DFT results

r²SCAN run on BaSc2O4 (space group Pnma) finished: atomic volume = 13 Å3/atom [experiment: BaSc2O4 (C2/c): volume 14.05 Å³/atom (diffraction)]
r²SCAN run on WMn₂B₂ (tungsten manganese boride) (space group Cmmm) finished: maximum local magnetic moment = 2.55 Bohr magnetons, magnetization = 0.77 T, abs(P(EF)) = 12 %, magnetic energy difference ΔE = E_other − EFM (lowest-energy other order) = 7 meV per magnetic atom
r²SCAN run on TaFe2Rh (space group P3m1) (remark: the magnetic order is undecided) finished: maximum local magnetic moment = 3.20 Bohr magnetons, magnetization = 0.00 T, abs(P(EF)) = 0.00 %, magnetic energy difference ΔE = E_other − EFM (lowest-energy other order) = -2 meV per magnetic atom
r²SCAN run on Cs₂ZnMn₂TeF₆ (space group C222₁) finished: atomic volume = 18 Å3/atom
HSE06 run on Tl₂CuF₆ (thallium copper fluoride) (space group I4̄m2) finished: maximum local magnetic moment = 0.82 Bohr magnetons, magnetization = 0.00 T, magnetic energy difference ΔE = E_other − EFM (lowest-energy other order) = -4 meV per magnetic atom
r²SCAN run on K₃SnOF₅ (space group P2₁), (1 0 1̄) surface finished: E_vac − E_VBM = 4.5 eV
r2SCAN+rVV10 run on Sr₂C₃ (strontium carbide) (space group C2/m) finished: enthalpy of formation = -0.2 eV per atom
r²SCAN run on HfO (hafnium oxide) (space group P6̄2m), treated as non-magnetic finished: enthalpy of formation = -2.8 eV per atom